Ba13Ta16O48 (barium tantalum oxide) (space group Fm-3m), V_{O}×, O-rich; DFT-r2SCAN; defect formation enthalpy ΔHf 6.9 eV
Sr2SnO4 (strontium tin oxide) (space group Cmce); r2SCANh; calculated minimum vertical gap between the valence and conduction bands 4.69 eV; calculated Eg (with SOC) 4.60 eV; theoretical density 5.76 g/cm^3; E_compound − E_competing phases -10 meV per atom [expt.: optical gap 4.6 eV (roughly, at an unstated temperature, by optical absorption)]